Computed values

| Compound | Space group | System | lab value | Theory | Remark | Result |
|---|---|---|---|---|---|---|
| InScGe2O7 | C2 | - | - | LDA | doubtful: it includes the strain energy of another functional's geometry | formation energy -2.4 eV per atom |
| Rh2LaSi2N | I4/mmm | - | - | PBEsol | without LO-TO splitting | highest zone-center phonon 976 cm⁻¹ |
| Sn2AlLiO6 | R3 | - | - | SevenNet-0+D3(BJ) (machine-learned potential) | without LO-TO splitting | highest zone-center phonon 679 cm⁻¹ |
| sodium gallium hydride (NaGaH4) | F-43m | - | - | HISS | doubtful | electron effective mass 0.50 electron masses |
| NiNbSi | P63mc | - | - | PBEsol | - | density 7.358 g/cm³; mean distance to the nearest neighbour 2.416 Å; lattice constant a 3.990 Å; lattice constant c 5.883 Å; mean distance from the Nb site to its 14 nearest neighbours 2.769 Å |
| Ni2AlSi | Fm-3m | - | - | SevenNet-l3i5 (machine-learned potential) | - | volume 11 Å³ per atom |
| potassium orthovanadate (K3VO4) | I-42m | - | a = 5.93, c = 8.11 Å (diffraction) | r²SCAN | - | lattice constant a 5.596 Å; lattice constant c 10.27 Å; density 2.398 g/cm³; mean distance to the nearest neighbour 2.066 Å |
| Ba2Zn2SiSn | P-6m2 | - | - | HSE06 | without LO-TO splitting | highest zone-center phonon 223 cm⁻¹ |
| tetragonal manganese mononitride | - | - | a = 2.994, c = 4.175 Å (synchrotron powder X-ray diffraction) | r²SCAN | - | lattice constant a 2.976 Å; lattice constant c 4.145 Å; density 6.235 g/cm³; mean distance to the nearest neighbour 2.073 Å; shortest distance from N to its first shell of neighbours 2.073 Å; longest distance from N to its first shell of neighbours 2.105 Å |
| Cs5K3S2Se2 | Cm | -2.4% uniaxial strain along [100] | - | r²SCAN | - | volume 43 Å³ per atom |
| AgScSe2 | P3m1 | - | AgScSe2 (orthorhombic, AgErSe2 type, P212121): density = 5.33 g/cm³ (X-ray density) | r²SCAN | - | density 5.407 g/cm³; mean distance to the nearest neighbour 2.629 Å; lattice constant a 3.955 Å; lattice constant c 7.045 Å; mean distance from the Se site to its first shell of neighbours 2.714 Å |
| GaSb3Se3Te3 | Pm | fixed InSb3Se3Te3 cell | - | r²SCAN+rVV10 | - | calculated band gap 0.3 eV |
| Cu2InLaO4 | P2/m | - | - | PET-OMAD-S (machine-learned potential) | - | volume 16 Å³ per atom |
| Ti5ZrO3 | P31m | - | - | SCAN | - | density of states within about 0.4 eV of the Fermi level 0.365 states/eV per atom |
| SnCuInS3 | P21/m | - | - | PBEsol | - | hole mass (harmonic mean over directions) 0.795 m_e; shear modulus (Hill average) 11.98 GPa; Young's modulus (Hill average) 33.20 GPa; Poisson's ratio (Hill average) 0.385; longitudinal speed of sound in a polycrystal 3.425 km/s |
| CuFe3Co | P2/m | - | - | PBEsol | - | volume 11 Å³ per atom |
| B2NP | I-42d | under biaxial strain of -3.6% in the (001) plane, other dimensions fixed | - | HSE06 | - | calculated smallest direct gap 3.737 eV |
| L12 AgPt3 | Pm-3m | +2% strain along [110], no Poisson relaxation | - | optB88-vdW | - | lowest optical phonon at the zone centre (negative if imaginary) 107.0 cm⁻¹ |
| MgPb2SSe2 | P3m1 | - | - | TPSS | - | formation energy -0.8 eV per atom |
| ZrSnTe4 | I-4 | - | - | PET-OMAD-S (machine-learned potential) | - | bulk modulus 12 GPa |
| ZrAs2O6F2 | P-3m1 | - | - | SevenNet-0+D3(BJ) (machine-learned potential) | - | lowest optical phonon at the zone centre (negative if imaginary) -31.14 cm⁻¹ |
| γ-gallium selenide | R3m | - | - | rev-vdW-DF2 | - | energy relative to the P63/mmc structure -0.80 meV/atom |
| Si3Ge3N8 | R-3m | - | - | r²SCAN+D3(BJ)-ATM | - | volume 9 Å³ per atom |
| PdRh2Co | I-4m2 | - | - | r²SCAN | - | density of states within about 0.2 eV of the Fermi level 1.034 states/eV per atom; mean Fermi velocity 2.796 10⁵ m/s; spin polarisation near the Fermi level -17.93 %; largest spin moment on one atom 2.332 μB |